Simulation summary

Cs2MnSe2 [Ibam] (on the lattice of Cs2MnTe2) was studied in r2SCANh, where its magnetic moment per atom equals 1.00 μB per atom.

3R-MoS₂ (pressure: 1 GPa) was studied in MACE-MPA-0+D3(BJ) (machine-learned potential), where its mean atomic volume equals 17.2 Å³ per atom. Measurements on MoS2 (R3m) at ambient pressure find a volume of 17.73 Å³/atom (diffraction).

Within DFT (PBE), NaMgBO₃ [C2/c] (uniaxial [100] strain of +0.5%) is found to have a mean atomic volume of 10.3 Å³ per atom. In experiments on unstrained NaMgBO3 (C2/c), the volume is 10.02 Å³/atom (295 K, diffraction).

In2SbBi [P4mm] was studied in DFT-LDA, where its formation energy from the elements equals 0.00 eV atom⁻¹.

TiCr₂MoN₄ [Pmm2] was studied in DFT (PBEsol), where its degree of spin polarisation around E_F equals -4.70 % and its largest on-site spin moment equals 0.116 μ_B.

Within PET-OMat-S (machine-learned potential), ZrRuBi [P6̄2m] (pressure: 2 GPa) is found to have a mean atomic volume of 20.2 Å³ per atom.

PtPd₂NiSi₂ [P4̄m2] ((100) biaxial strain, ε = +0.75%) was studied in DFT (PBEsol), where its c lattice constant equals 5.546 Å, its volumetric mass density equals 9.908 g/cm3, its mean nearest-neighbour (NN) spacing equals 2.403 Å, its shortest Pd–X distance (X in the first shell) equals 2.383 Å, its maximum first-shell Pd–neighbour separation r_max equals 2.811 Å and its out-of-plane strain normal to (100) equals -0.913 %.

Sr₃HfTi₂O₉ [P4/mmm] was studied in r2SCAN meta-GGA, where its lattice constant a equals 3.994 Å, its c lattice constant equals 11.89 Å, its volumetric mass density equals 5.961 g/cm3, its mean nearest-neighbour (NN) spacing equals 2.128 Å, its shortest Hf–X distance (X in the first shell) equals 1.997 Å and its maximum first-shell Hf–neighbour separation r_max equals 2.081 Å.

Within WC, NbV₃O₈ [Cmmm] is found to have a DOS near E_F (about ±0.4 eV) of 0.441 states/eV per atom, a degree of spin polarisation around E_F of 81.86 % and a largest on-site spin moment of 1.150 μ_B.

Within mBJ, InSbSe₃ [R3m] ((0001) biaxial strain, ε = -0.75%) is found to have a harmonic mean of the directional hole effective masses of 0.607 m_0.

Within PBE0@PBE, W₂S₃Se [P3m1] is found to have a calculated lowest direct band-gap energy E_dir of 2.644 eV.

Y2AuAlTe5 [P3m1] was studied in rev-vdW-DF2, where its formation energy from the elements equals -0.77 eV atom⁻¹.

H₂CdGeO₄ [Pm] ((001) biaxial strain, ε = +0.5%) was studied in HSE06@PBE, where its calculated electronic band gap equals 2.98 eV.

CuPt-ordered InGaAs₂ ((0001) biaxial strain, ε = -1%) was studied in HSE06 hybrid DFT, where its calculated lowest direct band-gap energy E_dir equals 0.243 eV. As measured, Ga0.5In0.5As (alloy, F-43m) has a band gap of 0.72 eV (polycrystal, 300 K, direct, n = 5e16 to 2.5e18 cm-3, photoconductivity).

HfTaN₂ [C2] was studied in SCAN (remark: doubtful: it includes the strain energy of another functional's geometry), where its formation energy from the elements equals -1.47 eV atom⁻¹.

Within DFT-LDA, Cu₂ZnSnSTe₃ [P1] (remark: doubtful) is found to have a DOS near E_F (about ±0.2 eV) of 0.053 states/eV per atom.

Within PET-OMat-S (machine-learned potential), CoNi₂WO₆ [R3] (pressure: 4 GPa) is found to have a mean atomic volume of 10.5 Å³ per atom.

Within r2SCAN meta-GGA, Sr2CaMoO6 [Fm-3m] is found to have a lowest zone-centre optic mode frequency (negative when imaginary) of -183.5 cm^-1.

SnSiC2 [P3m1] (P3m1 order with 12% unlike pairs) was studied in PET-MAD-S 1.6 (machine-learned potential), where its formation energy from the elements equals 0.38 eV atom⁻¹.

Hf₂Ni₂Al [P4/mbm] ((001) biaxial strain, ε = +0.8%) was studied in DFT (PBE), where its DOS near E_F (about ±0.2 eV) equals 0.631 states/eV per atom, its energy difference ΔE with respect to the unstrained lattice equals 0.852 meV atom⁻¹ and its avg. in-plane stress (+ = tension) equals 1.397 GPa.

B2 TiPt [Pm-3m] (at 6 GPa) was studied in CHGNet 0.3.0 (machine-learned potential), where its mean atomic volume equals 15.4 Å³ per atom. When TiPt (Pm-3m) at ambient pressure is measured, the volume is 16.26 Å³/atom (diffraction).

Within DFT (PBEsol), Sn4SeTe3 [P4/mmm] (-4.5% biaxial strain in the (001) plane, other dimensions held) is found to have a lowest zone-centre optic mode frequency (negative when imaginary) of 20.86 cm^-1.

PtAu₂NiSi₄ [Pm] was studied in r2SCAN+rVV10, where its DOS near E_F (about ±0.2 eV) equals 0.255 states/eV per atom.

Within PW91, Ti2C [Fd-3m] (+0.8% biaxial strain in the (110) plane) is found to have a DOS near E_F (about ±0.4 eV) of 0.539 states/eV per atom.